crystal; symmetry; system; method; result; experimental value
Mg₂GaTe₂I₃; No. 156; -; r2SCAN+rVV10; ΔH_f -0.93 eV atom⁻¹; -
Tl₂Ge₄O₉; No. 176; -; r²SCAN; ΔH_f -1.61 eV atom⁻¹; -
K2NaP; F-43m; -; r2SCAN+rVV10; average volume per atom 26.3 A^3/atom; -
lanthanum oxytelluride (La₂O₂Te); No. 139; -; r²SCAN; bulk modulus 72 GPa; -
Y₃Au₂; No. 127; -; r²SCAN; average volume per atom 25.3 A^3/atom; volume 25.38 Å³/atom (293 K, diffraction)
B4SeS3; P3m1; -; r²SCAN; average volume per atom 15.2 A^3/atom; -
orthorhombic perovskite HoTiO₃; -; -; r²SCAN; "ρ 7.63 g cm⁻³; energy relative to the most stable decomposition products 21 meV per atom"; -
CaIn3P3; P3m1; start: r²SCAN; GW (G0W0 from r2SCAN); computed band-gap energy 1.32 eV; -